Simulation summary

In the lab, AgZn (Pm-3m) shows a volume of 15.72 Å³/atom (diffraction). CsCl-type AgZn was studied in DFT-PBE, where its average volume per atom equals 16.1 Å³ per atom. Within DFT-r2SCAN, HfTiWN3 [No. 156] is found to have an electronic density of states near the Fermi level (within about 0.2 eV) of 0.466 states/eV per atom. Within DFT-PBE, Ti3V2Ge3 [No. 193] (uniaxial ε_[0001] = +1.6%, ε⊥ = 0) is found to have an electronic density of states near the Fermi level (within about 0.4 eV) of 0.783 states/eV per atom, an energy relative to the unstrained structure of 3.592 meV atom⁻¹ and a σ (uniaxial, tension positive) of 4.795 GPa. Within SevenNet-0 (machine-learned potential), ZnSnO3 [R32] is found to have a bulk modulus K of 153 GPa.